With HSE06 hybrid DFT, we obtain for rubidium metatitanate in Cmce, no. 64 a magnetization M of 0.0 μB per atom.

With r2SCAN meta-GGA, we obtain for Ta8Al in I4/mmm a magnetization M of 0.0 μB per atom.

Calculations on TlSnBr2F in Imm2, no. 44 with HSE06+D3 yield a magnetization M of 0.0 μB per atom.

With r2SCAN meta-GGA, we obtain for TiSe2 in Fd-3m a magnetization M of 0.0 μB per atom.

With r²SCAN+rVV10, we obtain for RbGd2AgS4 in Cmcm a magnetization M of 0.0 μB per atom.

With r2SCAN meta-GGA, we obtain for Pd6Cu7 in I4/mmm, no. 139 a magnetization M of 0.0 μB per atom.

With r2SCAN meta-GGA, we obtain for Gd12Ta3PO28 in C2/m (remark: the magnetic order is undecided) a magnetization M of 0.0 μB per atom.

With r2SCAN meta-GGA, we obtain for Ba2PtIn3 in Cm, no. 8 a magnetization M of 0.0 μB per atom.

With r2SCAN meta-GGA, we obtain for lutetium(III) telluride in Fddd, no. 70 a magnetization M of 0.0 μB per atom.

Calculations on C5H7ON3S·3H2O in P-1, no. 2 with r²SCAN+rVV10 yield a magnetization M of 0.0 μB per atom.

With HSE06 hybrid DFT, we obtain for Ti2VO6 in P4_2/mnm, no. 136 a magnetization M of 0.0 μB per atom.

Calculations on beta-InSe in P63/mmc with DFT-LDA yield a magnetization M of 0.0 μB per atom.

With HSE06+D3, we obtain for chalcopyrite silver aluminum telluride a magnetization M of 0.0 μB per atom.

With r2SCAN meta-GGA, we obtain for Zr4Co2N in Fd-3m, no. 227 a magnetization M of 0.0 μB per atom.

With HSE06 hybrid DFT, we obtain for Al2GeS in I-42d, no. 122 a magnetization M of 0.0 μB per atom.

Calculations on HfCoZn in Cmcm, no. 63 with r2SCAN meta-GGA yield a magnetization M of 0.0 μB per atom.

Calculations on Ca7Rh20B14 in Fmmm, no. 69 with r2SCAN meta-GGA yield a magnetization M of 0.0 μB per atom.

With r²SCAN+rVV10, we obtain for Cd2Sn2Sb3N in C2 a magnetization M of 0.0 μB per atom.

Calculations on Nb2Te2S in P2_1/m, no. 11 with r2SCAN meta-GGA yield a magnetization M of 0.0 μB per atom.

Calculations on ScAu2 in I4/mmm, no. 139 with r2SCAN meta-GGA yield a magnetization M of 0.0 μB per atom.

With r2SCAN meta-GGA, we obtain for magnesium dodecaboride in Fm-3m, no. 225 a magnetization M of 0.0 μB per atom.

Calculations on Gd3Mg3In2Pb in P-62m, no. 189 with r²SCAN+rVV10 yield a magnetization M of 2.5 μB per atom.

With HSE06 hybrid DFT, we obtain for Bi4MnSi5O18 in Pm, no. 6 (remark: the magnetic order is undecided) a magnetization M of 0.1 μB per atom.

Calculations on ZrFe3 in P63/mmc with r2SCAN meta-GGA yield a magnetization M of 1.5 μB per atom.

Calculations on Ag2InBS4 in I-4, no. 82 with HSEsol yield a magnetization M of 0.0 μB per atom.

Experiment gives Mn3Ge (D0_22, I4/mmm) a saturation moment per atom of 0.23 μB (298 K, composition Mn3.4Ge). With r2SCAN meta-GGA, we obtain for Mn3Ge in Cmcm, no. 63 (remark: the magnetic order is undecided) a magnetization M of 0.0 μB per atom.

With r2SCAN meta-GGA, we obtain for Ta3MnFe8 in R3m, no. 160 a magnetization M of 1.6 μB per atom.

With r2SCAN meta-GGA, we obtain for ScPdSn in Pnma, no. 62 a magnetization M of 0.0 μB per atom.

With r2SCAN meta-GGA, we obtain for Hf2In4Ga in P4/mbm a magnetization M of 0.0 μB per atom.

With r2SCAN meta-GGA, we obtain for Zr4N in Cmce, no. 64 a magnetization M of 0.0 μB per atom.

With r²SCAN+rVV10, we obtain for ordered Mg0.5Cd0.5S in Pmc2_1, no. 26 a magnetization M of 0.0 μB per atom.

Experimentally, ScFe2 (P63/mmc) has a net moment of 0.773 μB/atom (at 4 K, from magnetisation isotherms, on a powder). With r2SCAN meta-GGA, we obtain for C14 ScFe2 a magnetization M of 1.1 μB per atom.